Calculated properties

## SbAlN2 (Cm, #8)
optB88-vdW results
computed Eg: 1.06 eV

## AlGa5P5Sb (P3m1, #156), in the Ga5AlAs5Sb lattice
HSE03 results
remark: doubtful: the step to a band edge, which was taken from another method's bands, may not hold here
computed Eg: 0.00 eV

## WO3 (P4/nmm)
HSE06@PBE results
computed Eg: 2.21 eV
measured: WO3 (phase not stated): band gap = 2.8 eV (orthorhombic)

## zinc-blende InP (F-43m, #216), +2.4% (001) biaxial strain, out-of-plane dimension fixed
r²SCAN0 results
computed Eg: 1.99 eV
measured: unstrained InP (zincblende, F-43m): band gap = 1.42 eV

## GaAlO3 (R32, #155)
WC results
computed Eg: 3.99 eV
measured: GaAlO3 (alloy, R-3c): band gap = 6.45 eV (film, XPS energy-loss onset)

## zinc-blende SiGe (F-43m), +2.4% biaxial strain in the (110) plane
GW (G0W0 from PBE) results
computed Eg: 0.86 eV
measured: Si0.5Ge0.5 (alloy, amorphous): optical gap = 1.43 eV (film, hydrogenated a-Si,Ge:H, about 50 at.% Ge, magnetron sputtered, Tauc plot)

## WMoS4, sheet, +3% uniaxial strain in its plane, at right angles to a shortest lattice vector
HSE06@PBE results
computed Eg: 2.22 eV

## Hg3CuS4 (Pmm2, #25), +2% (010) biaxial strain
DFT-PBEsol results
computed Eg: 0.00 eV

## wurtzite CuCl, -0.5% (0001) biaxial strain
TPSS results
computed Eg: 0.74 eV
measured: unstrained CuCl (zincblende, F-43m): band gap = 3.43 eV (direct, Gamma6-Gamma7)

## Nb4Ti4Si5Ge3 (Pm, #6), uniaxial ε_[100] = +1.5%, ε⊥ = 0
DFT-PBE results
computed Eg: 0.00 eV

## WMoO6 (P21/m)
HSE06@PBE results
computed Eg: 2.63 eV

## Al2B3N5 (C2, #5)
DFT-PBEsol results
computed Eg: 3.16 eV

## ordered In0.5Ga0.5N (Cm, #8)
HSE06@PBE results
computed Eg: 1.51 eV
measured: In0.5Ga0.5N (alloy, wurtzite, P63mc): band gap = 1.75 eV (film, 295 K, optical absorption)

## trigonal Se (P3221), -1.2% biaxial strain in the (10-10) plane
HSE06@PBE results
computed Eg: 1.10 eV
measured: unstrained Se (P3121): band gap = 1.8 eV (0 K)

## SnTi2PbO6 (P4/mmm, #123)
PW91 results
computed Eg: 1.05 eV

## wurtzite GaN (P63mc)
B3LYP results
computed Eg: 3.18 eV
measured: band gap = 3.44 eV (direct)

## TaS2 (Pa-3, #205)
rev-vdW-DF2 results
computed Eg: 0.00 eV

## InRbH4 (I-4m2, #119)
r²SCAN+D3(BJ) results
computed Eg: 3.89 eV

## Cu4PtNiCo2 (P4mm, #99)
LDA (VWN) results
computed Eg: 0.00 eV

## InAlN2 (I-42d)
PBEsol+D3(BJ) results
computed Eg: 1.44 eV
measured: Al0.5In0.5N (alloy, wurtzite, P63mc): optical gap = 2.56 eV (film, sputtered on sapphire, degenerate n-type 10^20-10^21 cm-3, Burstein-Moss shifted)

## Li2HfMoO6 (R3)
DFT (r2SCAN) results
computed Eg: 3.49 eV

## ordered Ge0.5Sn0.5O (Pmm2, #25)
DFT (LDA) results
computed Eg: 0.55 eV

## MoSeTe (P-3m1, #164)
GW (G0W0 from PBE) results
computed Eg: 0.78 eV

## Zn3BeS4 (P3m1, #156), -2% (11-20) biaxial strain
PBEsol+D3 results
computed Eg: 2.58 eV

## WHfO5 (Pmn21, #31), [100] axis strained uniaxially by -2.4%
HSE06@PBE results
computed Eg: 2.64 eV

## ScIn2Al3N6 (P31m)
hybrid DFT (HSE06) results
computed Eg: 3.32 eV

## AlIn2Ga3N6 (Cm), +1% uniaxial strain along [100]
DFT (LDA) results
computed Eg: 1.16 eV

## MnFe2CoNi8 (Pmm2)
DFT-PBE results
computed Eg: 0.00 eV

## YNaC2O6 (C2, #5), [100] axis strained uniaxially by -0.8%
DFT (r2SCAN) results
computed Eg: 5.33 eV

## In3Ga2P3As2 (Imm2)
DFT-PBEsol results
computed Eg: 0.17 eV

## LaC6 (Pm-3m), on the lattice of LaB6
DFT-PBEsol results
computed Eg: 0.00 eV

## Mg5Cd2O7 (I4/mmm)
DFT-PBE results
computed Eg: 1.19 eV